{"formula": "InGa2Al2P5", "sg": "I-4m2", "xc": "GFN1-xTB (tight binding)", "remark": "without LO-TO splitting", "maximum zone-center phonon frequency (no LO-TO splitting) [cm⁻¹]": 397}
{"formula": "silver zinc tin sulfide (Ag₂ZnSnS₄)", "sg": "Ama2", "xc": "PBEsol+D3", "calculated Eg (direct) [eV]": 0.160}
{"formula": "Ba6CaAu", "sg": "I4/mmm", "xc": "r2SCAN+rVV10", "mean atomic volume [Å3/atom]": 50}
{"formula": "Ag-Cu compound Ag₅Cu₃", "sg": "I4mm", "xc": "MS0", "remark": "doubtful: it includes the strain energy of another functional's geometry", "E_f [eV atom⁻¹]": 0.1}
{"formula": "C₆H₆IP", "sg": "P2₁/m", "xc": "LDA", "effective mass of electrons [m_e]": 1.37}
{"formula": "Cu2HgSnS4", "sg": "I-4", "xc": "HSE12s", "calculated E_gap [eV]": 0.9, "measured": "Cu2HgSnS4 (I-42m): band gap 0.9 eV (powder, diffuse reflectance)"}
{"formula": "Mo-Rh compound MoRh₈", "sg": "I4/mmm", "xc": "MS-B86bl", "average DOS within approximately ±0.2 eV of the Fermi level [states/eV per atom]": 0.931}
{"formula": "Pd2AgAuZn", "sg": "Cmcm", "xc": "vdW-DF-C09", "remark": "doubtful: it includes the strain energy of another functional's geometry", "E_f [eV atom⁻¹]": -0.3}
{"formula": "Mn-Fe-Pb compound MnFe₂Pb₃", "sg": "Cmmm", "xc": "LDA", "average DOS within approximately ±0.2 eV of the Fermi level [states/eV per atom]": 0.870, "DOS spin polarization near EF [%]": -32.82, "highest spin moment of any atom [Bohr magnetons]": 2.225}
{"formula": "AgCuSe", "sg": "P63/mmc", "xc": "TASK", "average DOS within approximately ±0.2 eV of the Fermi level [states/eV per atom]": 0.034}
{"formula": "Sc-Cr-Ir compound ScCrIr₆", "sg": "P4/mmm", "xc": "PBEsol", "calculated E_gap [eV]": 0.0}
{"formula": "As₂Ba₄S", "sg": "Fd-3m", "xc": "r2SCAN", "E_f [eV atom⁻¹]": -1.6}
{"formula": "helium (He)", "sg": "Im-3m", "case": "pressurized to 1.5 GPa", "xc": "PET-OMAD-S+D3(BJ) (machine-learned potential)", "mean atomic volume [Å3/atom]": 11}
{"formula": "CoNi2Zn", "sg": "P4/mmm", "xc": "r2SCAN+rVV10", "remark": "doubtful: it relaxed to a cell whose proportions differ from the given one's by over 8%", "mean atomic volume [Å3/atom]": 11}
{"formula": "Zr2CoZn", "sg": "P4/mmm", "xc": "HSE06", "remark": "not the ground state; doubtful; without LO-TO splitting", "maximum zone-center phonon frequency (no LO-TO splitting) [cm⁻¹]": 221}
{"formula": "Hf₇AlN₂ (hafnium aluminum nitride)", "sg": "Fm-3m", "xc": "HSE06", "calculated E_gap [eV]": 0.0}
{"formula": "Rb6OSe2", "sg": "P-3m1", "xc": "r2SCAN", "E_f [eV atom⁻¹]": -1.2}
{"formula": "BaNiS3", "sg": "P63/mmc", "xc": "PBEsol", "lowest ω_opt(Γ) (< 0 if imaginary) [cm⁻¹]": 30.96}
{"formula": "C₈H₆Se₂", "sg": "P2₁/c", "case": "pressurized to 1 GPa", "xc": "MGGAC", "mh* (harmonic average over directions) [m_e]": 2.340}
{"formula": "CoF₂MnO₂", "sg": "Cmmm", "xc": "r2SCAN+rVV10", "remark": "not the ground state; doubtful", "average DOS within approximately ±0.2 eV of the Fermi level [states/eV per atom]": 0.288, "DOS spin polarization near EF [%]": 11.61}
{"formula": "Ga₂GeIn₂Se₆Sn", "sg": "Amm2", "case": "biaxially strained by +0.75% in the (001) plane", "xc": "HSE06", "average DOS within approximately ±0.4 eV of the Fermi level [states/eV per atom]": 0.323}
{"formula": "Ge₆PbSi₅", "sg": "P3m1", "case": "pressurized to 0.5 GPa", "xc": "HISS+SOC", "calculated E_gap [eV]": 0.0}
{"formula": "Hf-Mo-Cd compound Hf₂MoCd", "sg": "P4/mmm", "xc": "WC", "average DOS within approximately ±0.2 eV of the Fermi level [states/eV per atom]": 0.757, "mean Fermi speed [10⁵ m/s]": 3.760}
{"formula": "Ta-Mo compound Ta₄Mo", "sg": "R-3m", "xc": "EAM (force field)", "lowest ω_opt(Γ) (< 0 if imaginary) [cm⁻¹]": 112.2}
{"formula": "triclinic bismuth niobate", "case": "biaxially strained by -0.5% in the (010) plane", "xc": "r2SCAN", "remark": "doubtful", "effective mass of electrons [m_e]": 1.04}
{"formula": "tetragonal SrSnO3", "sg": "I4/mcm", "case": "-3.6% uniaxial strain along [110]", "xc": "AM05", "remark": "doubtful", "mh* (harmonic average over directions) [m_e]": 1.435}
{"formula": "Y₄AlS₃ (yttrium aluminum sulfide)", "sg": "I4/mmm", "xc": "PET-OMat-S (machine-learned potential)", "elastic stiffness c44 [GPa]": 29.24, "ν_VRH": 0.257, "polycrystalline longitudinal elastic wave velocity vl [km/s]": 5.506, "transverse elastic wave velocity in the polycrystal [km/s]": 3.148, "ΘD (elastic) [K]": 368.0}
{"formula": "Cu₂HgSeSiTe₃", "sg": "Cc", "xc": "r2SCAN-L", "remark": "doubtful: it includes the strain energy of another functional's geometry", "relative energy vs. the Cm ordering with 67% heteroatomic pairs [meV atom⁻¹]": 89.44}
{"formula": "ScAuSe2", "sg": "R-3m", "xc": "r2SCAN+SOC", "remark": "doubtful: it includes the strain energy of another functional's geometry", "E_f [eV atom⁻¹]": -1.0}
{"formula": "PbSn₂CdS₄ (lead tin cadmium sulfide)", "sg": "P2/m", "xc": "HSE06", "calculated E_gap [eV]": 0.0}
{"formula": "Fe-Ir compound FeIr₄", "sg": "C2/m", "case": "biaxially strained by -2% in the (001) plane", "xc": "HSE06", "magnetic moment per atom [Bohr magnetons per atom]": 0.0}
{"formula": "CdAl2C", "sg": "P63/mmc", "xc": "rMS-RPBEl", "average DOS within approximately ±0.2 eV of the Fermi level [states/eV per atom]": 0.303}